Simulation summary

compound & symmetry & system & functional & remark & result & experiment \\
\hline
VRhGe & F-43m, #216 & - & CAM-B3LYP & doubtful: the k-points may have missed a band edge, or a crossing of bands & calculated lowest direct bandgap 4.231 eV & - \\
MgCdZn$_2$S$_4$ & P-42m, #111 & cell parameters taken from MgCdZn$_2$Se$_4$ & hybrid DFT (HSE06) & - & calculated lowest direct bandgap 2.606 eV & - \\
Sr$_2$SbSnP & P2$_1$/m, #11 & cell parameters taken from Sr$_2$SbSnAs & evGW@r2SCAN & - & calculated lowest direct bandgap 1.496 eV & - \\
Rb$_3$Sc$_2$AlSb$_3$H$_3$ & R3, #146 & - & HISS+SOC & - & calculated lowest direct bandgap 2.412 eV & - \\
MgZrN$_2$ & I4$_1$/amd, #141 & (001) biaxial strain, ε = -1% & AM05 & - & calculated lowest direct bandgap 0.503 eV & - \\
CaTlSbBr$_2$Cl$_4$ & C2, #5 & - & DD-r2SCANH & - & calculated lowest direct bandgap 4.939 eV & - \\
Zn5S2SeTe2 & R3m & +1.5% uniaxial strain along [1-100] & DFT (PBEsol) & - & calculated lowest direct bandgap 0.278 eV & - \\
aluminum selenide & Cc, #9 & (001) biaxial strain, ε = -1% & HISS & - & calculated lowest direct bandgap 3.481 eV; total energy per atom referenced to zero strain 1.087 meV atom⁻¹; avg. in-plane stress (+ = tension) -0.717 GPa & unstrained Al2Se3 (Cc): band gap = 3.1 eV \\